Formula & Space group & System & Theory & Remark & Result & experiment \\
\hline
ZnCu$_{2}$SiSe$_{2}$Te$_{2}$ & C2, no. 5 & - & LDA & - & m$_{e}$* 0.06 m_e & - \\
CaNiZnAl2 & I4mm & on the lattice of SrNiZnAl2 & HSE06 & without LO-TO splitting & ω$_{max}$(Γ) 286 cm^-1 & - \\
ZnTa$_{4}$C$_{2}$P & P$\bar{6}$m2, no. 187 & - & HSE06 & - & K$_{0}$ 206 GPa & - \\
NbBaP$_{2}$O$_{8}$ & C2/m, no. 12 & - & HSE06 & - & cell volume per atom 14.8 A^3/atom & - \\
SrBr$_{2}$ & Pnma, no. 62 & - & HSE06 & - & computed band gap E$_{g}$ 5.62 eV & - \\
Ir$_{2}$Ni & P$\bar{3}$m1, no. 164 & - & HSE06 & - & formation energy from the elements -0.07 eV per atom & - \\
Au$_{2}$ScLuO$_{6}$ & P2/m, no. 10 & +3% biaxial strain in the (100) plane & HISS & - & computed E$_{g}$^dir 2.554 eV; strain-induced change in total energy 28.37 meV/atom; average in-plane stress (tensile positive) 10.99 GPa & - \\
hexagonal CoMnGe & P6$_{3}$/mmc, no. 194 & +2.4% biaxial strain in the (10-10) plane, other dimensions held & PET-OMat-S (machine-learned potential) & - & lowest zone-center optical phonon frequency (negative if imaginary) 74.12 cm^-1 & - \\
Hf2ZrVN4 & Pmmm & - & r2SCAN+D3(BJ) & - & cell volume per atom 11.2 A^3/atom & - \\
TiHf$_{2}$SiO$_{8}$ & I$\bar{4}$m2, no. 119 & at 3 GPa & TM & - & cell volume per atom 11.3 A^3/atom & - \\
In$_{2}$AgPS$_{2}$ & I$\bar{4}$m2, no. 119 & - & r2SCAN & - & computed band gap E$_{g}$ 0.59 eV & - \\
L12 CoNi$_{3}$ & Pm$\bar{3}$m, no. 221 & - & r2SCAN & - & magnetization M 1.03 μB/atom & Co0.25Ni0.75 (alloy, fcc, Fm-3m): saturation moment per atom = 0.876 μB (298 K) \\
Cd$_{2}$Zn$_{2}$STe$_{3}$ & C2, no. 5 & - & r2SCAN0 & - & computed E$_{g}$^dir 2.620 eV & - \\
Nb$_{2}$LuK$_{3}$O$_{8}$ & P$\bar{3}$m1, no. 164 & - & r2SCAN & without LO-TO splitting & ω$_{max}$(Γ) 897 cm^-1 & - \\
wurtzite GaP & - & at 1.5 GPa & HSE06 & - & computed E$_{g}$^dir 2.252 eV & GaP (P63mc): band gap = 2.19 eV (nanostructure, film, 10 K, photoluminescence excitation) \\
Ga$_{2}$ScZr$_{6}$P$_{3}$ & C2/m, no. 12 & - & r2SCAN & - & lowest zone-center optical phonon frequency (negative if imaginary) -90.85 cm^-1 & - \\
VAlGaInAs$_{4}$ & Pm, no. 6 & - & r2SCAN0 & - & cell volume per atom 24.2 A^3/atom & - \\
Pt$_{4}$HfSe$_{9}$Te & P3m1, no. 156 & +0.8% biaxial strain in the (0001) plane & rMS-RPBEl & - & DOS within ~0.4 eV of E$_{F}$ 0.241 states/eV per atom & - \\
CaMg2Sb2 & P-3m1 & at 2 GPa & LDA & - & computed band gap E$_{g}$ 0.58 eV & - \\
LiH3N3C3O3Cl & R3m & - & HSE06 & - & computed band gap E$_{g}$ 6.41 eV & - \\
PdPt3Te4 & C2/m & - & r2SCAN & - & computed band gap E$_{g}$ 0.00 eV & - \\
AlNi$_{2}$Y & P4/mmm, no. 123 & on the lattice of ScNi2Al & HSE06 & - & DOS within ~0.2 eV of E$_{F}$ 0.390 states/eV per atom; average Fermi velocity 6.576 10⁵ m/s & - \\
SnRhZrLi & F$\bar{4}$3m, no. 216 & - & LDA & without LO-TO splitting & ω$_{max}$(Γ) 397 cm^-1 & - \\
HfO$_{2}$ & C2/m, no. 12 & on the lattice of TiO2 & HSE06 & - & computed band gap E$_{g}$ 6.36 eV & unstrained HfO2 (amorphous): band gap = 5.7 eV (electron energy loss spectroscopy) \\